| Formula | Symmetry | Theory | Incompressibility [GPa] | experiment |
|---|---|---|---|---|
| Ir(OH)3 | P212121 | r²SCAN | 105 | - |
| Mg7Mn5V4O16 | R3m | r2SCAN+U | 168 | - |
| tetragonal KV2NSe2 | P4/mmm | r²SCAN | 62 | - |
| hexagonal HfMn2Be3 | P6/mmm | r²SCAN | 115 | - |
| TaRu27Si26 | Pm-3m | r²SCAN | 281 | - |
| monoclinic RbNaCrSe2 | P2_1/m | r2SCAN+rVV10 | 27 | - |
| trigonal PaHfW | P3m1 | r²SCAN | 142 | - |
| tetragonal La2NiN2 | I4/mmm | r²SCAN | 118 | - |
| monoclinic Cd3InCr8AsS15 | Pm | r²SCAN | 88 | - |
| BiFe2AsO6 | Cmc21 | r2SCAN+U | 61 | - |
| orthorhombic SrMn2As2 | Pnma | r²SCAN | 55 | - |
| orthorhombic Ba2IrO3N | Immm | r²SCAN | 131 | - |
| Ca2CrTiO6 | P21/c | r2SCAN+U | 192 | - |
| orthorhombic TiVN2 | Pmmn | r²SCAN | 274 | - |
| monoclinic Yb2Si2O7 (ytterbium disilicate) | C2/m | r²SCAN | 156 | bulk modulus 141 GPa |
| Mn4O3(SO4) | P1 | r2SCAN+U | 35 | - |